First-principles data

rhenium tetraboride [P63/mmc, no. 194] by BEEF-vdW, Reuss's bound, as under hydrostatic pressure -> bulk modulus 298 GPa
PbFe12O19 [P63/mmc] by r2SCAN+D4 -> net spin moment 0.6 μB per atom; vs lab value: saturation moment per atom 0.613 μB (M-type hexagonal ferrite, per formula unit, at 0 K)
bismite (bismuth(III) oxide) by rev-vdW-DF2 -> formation energy per atom -1.3 eV atom⁻¹; vs lab value: formation enthalpy -573.9 kJ/mol
Ca5(BO3)3F [Cm, no. 8] by vdW-DF3-opt2 -> cell parameter a 8.114 angstrom, b-axis lattice constant 16.041 angstrom, c-axis length 3.518 angstrom, beta 100.62 °; vs lab value: a = 8.129, b = 16.051, c = 3.539 Å (diffraction structure determination, on the paper's own axes)
YGa2 [P6/mmm, no. 191] by revTPSS -> cell parameter a 4.180 angstrom, c-axis length 4.029 angstrom; vs lab value: a = 4.217, c = 4.111 Å (AlB2 type)
RbAuI3 [C2/m, no. 12], using the r2SCAN-rVV10 relaxed structure by r2SCAN+rVV10 with independent particles and HSE06's gap, where absorption reaches 1 per μm (remark: by direct transitions alone, 0.07 eV above the indirect gap) -> theoretical optical gap 0.94 eV; vs lab value: band gap 1.11 eV (distorted double perovskite, monoclinic, powder absorption spectroscopy)
alpha-GeTe [R3m] by vdW-DF-cx -> atomic volume 27 Å^3/atom; vs lab value: GeTe (Fm-3m): volume 27.16 Å³/atom (diffraction)
Ca4Al6WO16 [I-43m, no. 217] by r2SCANh -> atomic volume 15 Å^3/atom; vs lab value: volume 14.85 Å³/atom (diffraction)